Q: What does MACE-MPA-0 (machine-learned potential) give for La2RuVO6 (P4/mmm)?
A: The V/N is 13 Å3/atom.

Task: estimate the LDA result for In2B2N3As (R3m) (pressurized to 1 GPa).
Answer: V/N 12 Å3/atom

Q: What does PET-OMat-S (machine-learned potential) give for HfTiV2O8 (Cm) ((010) in-plane biaxial strain of +2.4%)?
A: The V/N is 13 Å3/atom.

Q: What does GFN1-xTB (tight binding) give for Al6P5N (P31m) ((0001) in-plane biaxial strain of +2.4%)?
A: The V/N is 21 Å3/atom.

Q: What does PBE+SOC give for TaMo2N3 (P-3m1)?
A: The V/N is 10 Å3/atom.

Task: estimate the PET-MAD-S 1.6 (machine-learned potential) result for BAl3N4 (P-43m) (at 4 GPa).
Answer: V/N 9 Å3/atom

Task: estimate the rigid-ion Morse (force field) result for BaSrTi2O6 (Imm2) (+1.2% uniaxial strain along [100]) (remark: doubtful).
Answer: V/N 13 Å3/atom

Task: estimate the MACE-MPA-0 (machine-learned potential) result for In2GaAlSe6 (R3).
Answer: V/N 24 Å3/atom

Task: estimate the PBEsol result for Sc2GaAlO6 (R3).
Answer: V/N 10 Å3/atom

Q: What does PET-OMat-S (machine-learned potential) give for KMnAs (P4/nmm)?
A: The V/N is 26 Å3/atom.

Q: What does LDA give for zinc-blende CdTe (F-43m)?
A: The V/N is 33 Å3/atom.
As measured, it has a volume of 34.01 Å³/atom (diffraction).

Task: estimate the PBE result for CaPbW2O8 (I-4) (pressurized to 15 GPa).
Answer: V/N 13 Å3/atom

Task: estimate the PBE result for MnIn4 (Im-3m).
Answer: V/N 24 Å3/atom

Q: What does PBEsol give for AgCu4NiSn2 (Amm2)?
A: The V/N is 14 Å3/atom.

Q: What does LDA give for TiSn2S2Se4 (P3m1)?
A: The V/N is 22 Å3/atom.

Q: What does GFN1-xTB (tight binding) give for Ga3PAs2 (P3m1) (pressurized to 4 GPa)?
A: The V/N is 22 Å3/atom.